Calculated properties

According to AM05, Hf3TaTi4 (P4/mmm, tetragonal) has a density of states within about 0.2 eV of the Fermi energy of 1.539 states/eV per atom. According to DFT (PBEsol), NpMn2 (Fd-3m, cubic) (remark: doubtful: the run may have ended in a false, metastable or unconverged electronic or spin state) has a total magnetic moment per atom of 0.52 μ_B/atom. In the lab, NpMn2 (Laves phase, Fd-3m) shows a saturation moment per atom of 0.133 μB (polycrystal, 5 K, extrapolated to saturation). According to mTASK, InCdCrBr6 (P312, trigonal) has a calculated band-gap energy of 0.67 eV. According to HSE06 hybrid DFT, Ga2Se3S2 (Cm, monoclinic) has a formation enthalpy of -0.45 eV/atom. At the r2SCAN meta-GGA level, RhCu6Pt (P-6m2, hexagonal) shows an elastic stiffness c33 of 301.4 GPa, an elastic stiffness c44 of 40.08 GPa, a ν (Hill average) of 0.395, a longitudinal acoustic velocity (polycrystalline average) of 4.614 km s⁻¹, a transverse sound velocity vt of the polycrystalline aggregate of 1.926 km s⁻¹ and a θD^el of 280.8 K. At the DFT-LDA level, Cd3MnS3Se (Amm2, orthorhombic) shows a calculated band-gap energy of 0.61 eV. According to r2SCAN+rVV10, Cr3B4 (Immm, orthorhombic) has a volume of 7.8 Å3/atom. When Cr3B4 (Immm) is measured, the volume is 8.20 Å³/atom (diffraction). At the r2SCAN meta-GGA level, Pb2HgS3 (Immm, orthorhombic) shows a formation enthalpy of -0.45 eV/atom. At the HSE03 level, ScHf2N3 (P-3m1) shows a volume of 11.5 Å3/atom. At the r2SCAN meta-GGA level, vanadium monosulfide (Pnma, orthorhombic) (biaxially strained by -0.8% in the (010) plane) shows a maximum distance from S to its first-shell neighbors of 2.498 Å and a strain perpendicular to the (010) plane of 0.651 %. According to DFT (PBEsol), Sc5Ge3 (P63/mcm, hexagonal) (uniaxial strain ∥ [1-100]: +2.4%) has a volume of 19.8 Å3/atom. According to PET-OMat-S (machine-learned potential), Ta4Pt5 (I4/mmm, tetragonal) has a formation enthalpy of -0.54 eV/atom. According to r2SCAN meta-GGA, NbGeC2 (P3m1) (-2% biaxial strain in the (0001) plane) has a lattice parameter a of 3.237 Å, a cell parameter along the c axis of 22.53 Å, a D_calc of 6.159 g/cc, an average nearest-neighbour interatomic distance of 2.006 Å, a minimum first-shell distance around C of 1.974 Å and a maximum distance from C to its first-shell neighbors of 2.174 Å. At the HSE06 hybrid DFT level, TaMoRuCo4Rh (Amm2) (+3% uniaxial strain along [100], other dimensions held) shows a density of states within about 0.2 eV of the Fermi energy of 0.468 states/eV per atom, a total energy per atom referenced to zero strain of 18.17 meV/atom and a uniaxial normal stress (compression negative) of 15.30 GPa. According to PBEsol+SOC, Nb3TiSi2Sn2 (P3m1, trigonal) has a density of states within about 0.2 eV of the Fermi energy of 0.440 states/eV per atom. At the r2SCAN meta-GGA level, FrK2AgAu2Sb2 (C2/m, monoclinic) shows an energy at which optical absorption first reaches 10 per micrometre of 1.835 eV, a reflectivity at 589 nm of 39.79 %, an index of refraction at 589 nm of 4.039, a 589 nm extinction coefficient of 1.200, an index of refraction at 193 nm of 1.248 and a 193 nm extinction coefficient of 1.267. According to PBE+U, Sr2Fe2Ti4O13 (C2/m, monoclinic) has a calculated k-mesh bandgap (can be wider than the actual bandgap, values under 0.1 eV given as 0) of 2.48 eV. According to DFT (PBEsol), ordered Cs1.5Rb0.5Se (I-42d, tetragonal) has an energy relative to the P-4m2 ordering of -1.100 meV/atom. According to HSE06 hybrid DFT, CsInMo2O8 (P-3m1, trigonal) (uniaxial strain ∥ [11-20]: -2.4%) has an average strain perpendicular to the loading direction of 1.013 %. At the evGW0@r2SCAN level, Sb7O5F11 (C2, monoclinic) (at p = 7.5 GPa) shows a calculated band-gap energy of 5.52 eV. According to r2SCAN+D4, hexalithium uranate (R-3m, rhombohedral) (biaxially strained by +3% in the (0001) plane) (remark: doubtful) has an orientationally averaged effective hole mass (harmonic average) of 2.511 mₑ. According to HSE06 hybrid DFT, MnFe8Pt3Pd4 (P4mm, tetragonal) (using the MnFe8Co3Pd4 cell parameters) has a calculated band-gap energy of 0.00 eV. At the DFT (PBEsol) level, HfTi2O6 (C2/m, monoclinic) shows a formation enthalpy of -3.25 eV/atom. At the HSE06 hybrid DFT level, CsRbNa2SeS (Amm2, orthorhombic) shows a volume of 31.0 Å3/atom. At the r2SCAN meta-GGA level, Y2CoPt3Si4 (P-4m2, tetragonal) shows a formation enthalpy of -1.08 eV/atom. At the HSE06 hybrid DFT level, dicobalt arsenide (I4/mmm, tetragonal) shows a Hill-averaged shear modulus GH of 103.9 GPa, a Young's modulus E in the Hill approximation of 268.1 GPa, a largest normal-mode wavenumber at the simulation cell's Brillouin-zone center of 338.8 cm-1, a ν (Hill average) of 0.290, a longitudinal acoustic velocity (polycrystalline average) of 6.368 km s⁻¹ and a transverse sound velocity vt of the polycrystalline aggregate of 3.462 km s⁻¹. At the r2SCAN meta-GGA level, alpha-mercurous molybdate shows a volume of 16.5 Å3/atom. According to SevenNet-0 (machine-learned potential), ordered Sn0.5Ge0.125Si0.375 (Cm, monoclinic) (biaxially strained by +1.6% in the (001) plane) has a volume of 28.4 Å3/atom. At the r2SCAN+D3(BJ) level, C5FeO5 (C2/c, monoclinic) (remark: doubtful) shows an orientationally averaged effective hole mass (harmonic average) of 6.390 mₑ. According to HSE06 hybrid DFT, rhenium trioxide (P6/mmm, hexagonal) (using the WO3 cell parameters) (remark: without LO-TO splitting) has a highest phonon wavenumber at q = 0 (without LO–TO splitting) of 864 cm-1. At the r2SCAN meta-GGA level, Y2Pt2O5 (P42/m, tetragonal) shows a calculated minimum direct band gap of 2.474 eV. At the rVV10 level, TiFe2Al (P4/mmm, tetragonal) shows a density of states within about 0.2 eV of the Fermi energy of 0.987 states/eV per atom, a Fermi velocity averaged over the Fermi surface of 2.261 10⁵ m/s, a near-EF spin polarization of -58.62 %, a largest single-site spin moment (m_max) of 0.478 μB, a magnetocrystalline anisotropy energy (positive for an easy axis) of 0.005 meV/atom and a MAE per unit volume (positive for easy-axis anisotropy) of 0.064 MJ/m³.